| Crystal | Symmetry | System | Method | Remark | Result | expt. |
|---|---|---|---|---|---|---|
| ordered PtS₀.₅Se₁.₅ | - | 2D form, keeping the Ge₂SSe₃ lattice | PBE | doubtful | E_vac − E_CBM 4.2 eV | - |
| PbTiO2Te | P4/mmm | - | MACE-MPA-0+D3(BJ) (machine-learned potential) | - | c11 191.1 GPa; c12 123.0 GPa; c13 -8.22 GPa; c33 107.2 GPa; c44 -1.03 GPa | - |
| ordered Sn₀.₅Ge₀.₅CO₄ | Cmm2 | keeping the SnGeSi₂O₈ lattice | HSEsol | - | calculated band-gap energy 4.5 eV | - |
| V₂AgO₄ | I4₁/amd | magnetic ordering: ferromagnetic | r2SCAN | - | average DOS within approximately ±0.4 eV of the Fermi level 0.514 states/eV per atom; spin polarisation in the vicinity of the Fermi level 99.98 %; maximum spin magnetic moment on a single atom 1.540 Bohr magnetons | - |
| GaAl₂BN₄ | Pmm2 | at a pressure of 8 GPa | r2SCAN | - | hole effective mass (harmonic mean over directions) 1.158 m0 | - |
| YAlO₃ | Imma | under biaxial strain of +1% in the (001) plane | HSE06@PBE | - | calculated band-gap energy 6.3 eV | - |
| BaEuV₂O₆ | P4/mmm | - | PBEsol | - | density 7.056 g cm⁻³; average nearest-neighbor distance ⟨d_NN⟩ 2.082 Å; unit-cell parameter a 5.464 Å; unit cell dimension c 3.840 Å; mean bond length between the V site and its 6 nearest neighbours 1.929 Å | - |
| In8SeSTe6 | Cmm2 | +3% uniaxial strain along [001], other dimensions held | PBE | - | calculated band-gap energy 0.2 eV | - |
| cubic perovskite CaSnO3 | Pm-3m | - | LDA | - | unit-cell parameter a 3.983 Å; density 5.435 g cm⁻³; average nearest-neighbor distance ⟨d_NN⟩ 2.156 Å; shortest Sn–X distance (X any atom) 1.991 Å | a = 3.8 Å (diffraction); CaSnO3 (perovskite type, Pnma): density = 5.572 g/cm³ (X-ray cell volume) |
| ordered Si₀.₅Sn₀.₅ | P6₃mc | - | r2SCAN | doubtful: it includes the strain energy of another functional's geometry | E_form 0.2 eV/atom | - |
| ordered MnZr₀.₅Ti₀.₅O₃ | R3 | under biaxial strain of +1.5% in the (0001) plane | rigid-ion Morse (force field) | - | V/N 12 Å³ per atom | - |
| Zr₄WC₅ | R3̄m | - | RPBE | - | average DOS within approximately ±0.2 eV of the Fermi level 0.231 states/eV per atom | - |